| compound | symmetry | system | observed | functional | remark | result |
|---|---|---|---|---|---|---|
| RuAsTe | #14 | - | - | DFT-PBEsol | - | heat of formation -0.4 eV per atom |
| Mg$_5$ZnSe$_6$ | #8 | - | - | r2SCAN+D3(BJ) | - | mean atomic volume 25 A^3/atom |
| 1T-HfSe$_2$ | - | -3.6% equibiaxial strain in (0001) | unstrained HfSe2 (1T, P-3m1): smallest direct gap 2.02 eV (reflectivity) | DFT (LDA) | doubtful: the gap is so narrow that the bands may be crossed or inverted | calculated min. direct gap 1.163 eV |
| Hf5Mo | Cmmm | - | - | DFT-HSE06 | - | calculated E$_{gap}$ 0.0 eV |